* tetragonal In2GaAsP2 [No. 119]: LDA cell volume per atom 24 Å³ per atom
* Mg2Si2PSbAs2 [C2], -3% biaxial strain in the (001) plane: vdW-DF3-opt1 energy relative to the unstrained structure 14.57 meV atom⁻¹, mean in-plane stress (negative in compression) -3.165 GPa
* trigonal LaPtAsO6 [No. 149], using the LaPtSbO6 cell parameters: HSE06 computed electronic band gap 3.8 eV
* rhombohedral Sn2Pb3Se2Te3 [No. 160]: r2SCAN lattice constant a 4.474 Å, lattice constant c 54.76 Å, ρ_calc 7.345 g/cm³, average nearest-neighbor distance 3.127 Å, shortest Se–X distance (X in the first shell) 3.039 Å, distance from selenium to the furthest atom in its first coordination sphere 3.118 Å
* monoclinic BaSi2 [No. 12]: vdW-DF-C09 cell volume per atom 25 Å³ per atom; vs measured: BaSi2 (P-3m1): volume 25.20 Å³/atom (diffraction)
* cubic CdO [No. 225], biaxially strained by -0.75% in the (110) plane: HSE06 computed Eg (direct) 2.263 eV, energy relative to the unstrained structure 1.007 meV atom⁻¹, mean in-plane stress (negative in compression) -1.655 GPa; vs measured: CdO (Fm-3m): smallest direct gap 2.26 eV (polycrystal, optical, degenerate n-type, annealed at 900 C, Burstein-shifted, photocurrent spectroscopy)
* CsCl-type CoHf: LDA (remark: not the ground state) computed electronic band gap 0.0 eV
* rhombohedral CaSnTe2 [No. 166]: r2SCAN (remark: doubtful) lattice thermal conductivity at 300 K, averaged over x, y and z 1.727 W/mK, lattice contribution to the thermal conductivity normal to the c axis at 300 K 1.687 W/mK, c-axis component of the lattice thermal conductivity tensor at 300 K 1.809 W/mK, lattice thermal conductivity (κxx + κyy + κzz)/3 at 300 K with one isotope per element 1.748 W/mK